Calculated properties

1. hexagonal beryllium fluoride [P6222, No. 180]: DFT (PBE) (remark: without LO-TO splitting) top optical phonon 847 cm⁻¹
2. rock-salt NaCl [Fm-3m]: PBE+D3(BJ) (remark: doubtful; without LO-TO splitting) top optical phonon 190 cm⁻¹ [measured: NaCl (Fm-3m): highest zone-centre phonon 164 cm⁻¹ (film, far-infrared transmission)]
3. Ba2SrTi3O9 [P-3m1]: MACE-MPA-0+D3(BJ) (machine-learned potential) shear modulus (Hill average) 111.8 GPa, Young's modulus (Hill average) 278.0 GPa, elastic constant C11 336.7 GPa, elastic constant C12 107.1 GPa, elastic constant C13 98.79 GPa, elastic constant C33 341.9 GPa
4. tetragonal Ba2RuNbO6 [P4/mmm, No. 123], +3% uniaxial strain along [110], other dimensions held: DFT (r2SCAN) density of states within about 0.2 eV of the Fermi level 0.215 states/eV per atom, spin polarisation near the Fermi level -72.13 %, largest spin moment on one atom 0.889 μB, energy relative to the unstrained cell 10.49 meV/atom, uniaxial stress, positive in tension 8.647 GPa
5. MnFeNi2 [Imm2]: DFT (PBEsol) longest distance from Mn to its first shell of neighbours 2.495 Å
6. orthorhombic titanium monosilicide [Cmmm, No. 65]: optB88-vdW volume 14.9 Å³ per atom
7. cinnabar-phase mercury selenide: DFT-LDA computed band gap 0.00 eV [measured: HgSe (F-43m): band gap 0.0 eV (zero-gap material)]
8. ε-dititanium nitride [P42/mnm, No. 136], -2.4% biaxial strain in the (001) plane: DFT-LDA density of states within about 0.2 eV of the Fermi level 0.491 states/eV per atom, energy relative to the unstrained cell 22.55 meV/atom, mean in-plane stress, positive in tension -12.92 GPa